DFT results

crystal	space group	case	experiment	theory	remark	result
MoCo	P4/mmm	on the lattice of MoIr	-	GGA-PBEsol	-	mean density of states in a window of roughly ±0.2 eV centred on EF 0.828 states/eV per atom; mean magnitude of the group velocity on the Fermi surface 4.343 10⁵ m/s; highest spin magnetic moment among all atomic sites 0.000 Bohr magnetons
Ca₂CdNi₂	Immm	-	-	DFT-LDA	-	average volume per atom 19.1 Å^3/atom
rhombohedral LaAlO3	R-3c	+1.5% shear strain between [1-100] and [11-20]	unstrained LaAlO3 (perovskite, R-3c): band gap 5.6 eV	HSE	-	calculated direct band gap 5.154 eV
orthorhombic copper metagermanate	Pmma	-1% uniaxial strain along [010]	unstrained CuGeO3 (Pmma): volume 11.95 Å³/atom (diffraction)	rVV10	not the ground state	average volume per atom 12.3 Å^3/atom